Simulation summary

Within PBEsol+D3(BJ), the (100) surface of Ga2AlAs3 (Imm2) (6.1 Å film) is found to have a calculated band gap of 0.33 eV.

AlInGa2S6 (R3) was studied in DFT-HSE06, where its calculated band gap equals 1.95 eV.

A S-for-N substitution in TiMoN (No. 15) (substitution level 1/10) was studied in DFT-r2SCAN, where its density of states within about 0.4 eV of the Fermi level equals 0.519 states/eV per atom.

Within DFT-HSE06, a Fe-for-In substitution (next to 2 As, 1 P and 1 Sb) in In6SbAs2P3 (No. 157) (substitution level 1/18) (remark: doubtful: the step to a band edge, which was taken from another method's bands, may not hold here) is found to have a calculated widest gap near the Fermi level of 0.633 eV and a calculated gap between filled and empty levels of 0.633 eV.

Within DFT (LDA), the (11-20) facet of yttrium orthocobaltite (YCoO3) (No. 167) (10.6 Å thin film) (remark: doubtful: the gap is so narrow that the bands may be crossed or inverted) is found to have a calculated band gap of 0.12 eV.

tungsten semicarbide (W2C) (No. 60) was studied in SevenNet-0 (machine-learned potential), where its energy of formation equals -0.19 eV per atom. Experimentally, W2C (phase not stated) has a formation enthalpy of -6.3 kcal/mol (298 K, combustion calorimetry).

W2Mo2S7Se (No. 6) was studied in PBE0@PBE, where its calculated smallest direct gap equals 2.674 eV.

the (0 1 0) RuIrGe2 surface (No. 31) (5.9 Å thin film) was studied in DFT-PBE, where its density of states within about 0.2 eV of the Fermi level equals 1.213 states/eV per atom.

scandium orthoaluminate (ScAlO3) (No. 161) was studied in DFT-PBEsol, where its bulk modulus equals 190 GPa. Measurements on ScAlO3 (GdFeO3-type perovskite, Pnma) find a bulk modulus of 218 GPa (isothermal, from high-pressure compression).

Within DFT-r2SCAN, cubic K2PtBr6 (Fm-3m) is found to have a volume of 30.9 Å³ per atom. Measurements on K2PtBr6 (Fm-3m) find a volume of 30.80 Å³/atom (diffraction).

A slab cut parallel to the (0001) plane of GaAlO3 (thickness ≈ 9 Å, Sc substituted for the outermost Ga) was studied in DFT-PBE, where its calculated smallest direct gap equals 2.577 eV.

Within DFT-PBE, the (0 1 0) Fe3Co2Ni surface (No. 65) (11.7 Å thin film) is found to have a work function of 4.70 eV.